DFT results

Formula & Symmetry & lab value & Method & Average volume per atom [Å³ per atom] \\
\hline
CuAu-I-type platinum manganese & - & volume = 14.66 Å³/atom (diffraction) & HSE06+D3 & 14.5 \\
sodium (Na) & Im$\bar{3}$m & volume = 37.98 Å³/atom (78 K, diffraction) & MS2 & 36.9 \\
hcp Tc & P63/mmc & volume = 14.30 Å³/atom (diffraction) & MS2 & 14.1 \\
iridium dioxide (IrO$_2$) & P4$_2$/mnm & volume = 10.68 Å³/atom (diffraction) & DFT-PBEsol & 10.5 \\
Nd2Te3 & Pnma & volume = 31.72 Å³/atom (153 K, diffraction) & rVV10 & 33.8 \\
fcc platinum & - & volume = 15.09 Å³/atom (diffraction) & MS2 & 14.9 \\
lutetium monosilicide (LuSi) & Cmcm & - & BLYP & 20.9 \\
orthorhombic potassium thioantimonate & - & volume = 29.12 Å³/atom (diffraction) & PBE+D3 & 28.1 \\